Calculated properties

Formula	Space group	Case	Theory	Remark	Result	observed
Co1 Cu1 Ni1 Sn2	P3m1	-1% biaxial strain in the (11-20) plane	DFT (r2SCAN)	-	out-of-plane strain normal to (11-20) 0.831 %	-
Pd4 Ti1	I4/m	-	DFT (PBEsol)	-	electronic DOS in a window of about ±0.2 eV centered on the Fermi energy 1.000 states/eV per atom; shear modulus (VRH average) 66.04 GPa; VRH Young's modulus 178.6 GPa; single-crystal elastic constant C11 276.6 GPa; single-crystal elastic constant C12 145.5 GPa; single-crystal elastic constant C13 178.6 GPa	-
Hf1 I6 V1	C2/m	+0.75% biaxial strain in the (0001) plane	r2SCAN+D3(BJ)	-	V/N 38.3 A^3/atom	-
hexagonal Pd2Ge	P-62m	-	DFT (PBEsol)	-	e-ph resistivity at 300 K (I ∥ ab) 18.65 uOhm cm; phonon-limited resistivity along the c axis at 300 K 13.41 uOhm cm; λep 0.291; electronic mean free path ℓ at 300 K 10.99 nm	-
BaNiF6	R-3m	+1% uniaxial strain along [1-100]	DFT (PBEsol)	-	softest optical mode frequency at q = 0 (negative if unstable) -30.75 cm⁻¹; orientationally averaged electronic relative permittivity εr,∞ 3.165; polarization-averaged long-wavelength refractive index 1.779	-
Rh2In2Sn	P-3m1	-1.5% biaxial strain in the (0001) plane	hybrid DFT (HSE06)	-	V/N 18.6 A^3/atom	-
Ga1 In1 S3 Te1 Zn1	P1	-	MACE-MPA-0 (machine-learned potential)	-	V/N 26.0 A^3/atom	-
Hf2 Se4 Te2 V1	P3m1	-	rVV10	-	net magnetic moment μ 0.13 μB per atom	-
Ag2 Cd1 S4 Si1	Pmn21	+2.4% shear strain between [010] and [100]	hybrid DFT (HSE06)	-	calculated Eg 2.21 eV	unstrained Ag2 Cd1 S4 Si1 (Pmn21): band gap = 2.56 eV (powder, diffuse reflectance)
Ba2 Bi1 O6 Ta1	C2/m	-2% uniaxial strain along [001]	DFT (PBEsol)	-	softest optical mode frequency at q = 0 (negative if unstable) 46.75 cm⁻¹; orientationally averaged electronic relative permittivity εr,∞ 5.667; polarization-averaged long-wavelength refractive index 2.381	-
Ir3 Mn1	P4/mmm	+2.25% biaxial strain in the (110) plane	DFT-LDA	not the ground state	net magnetic moment μ 0.00 μB per atom	-
ordered Cs0.5Li0.5I	P4/nmm	-	G0W0+BSE	-	589 nm refractive index with excitonic contributions included 1.875	-